Computed values

LDA predicts that tetragonal AgInS2 has a volume of 23.1 Å³ per atom. Experimentally, it has a volume of 24.16 Å³/atom (diffraction). HSE06 gives ScPd (space group Pm-3m) a ΔEf of -0.99 eV atom⁻¹. Experiment gives it a formation enthalpy of -178 kJ/mol (give or take 0.023, by direct synthesis calorimetry).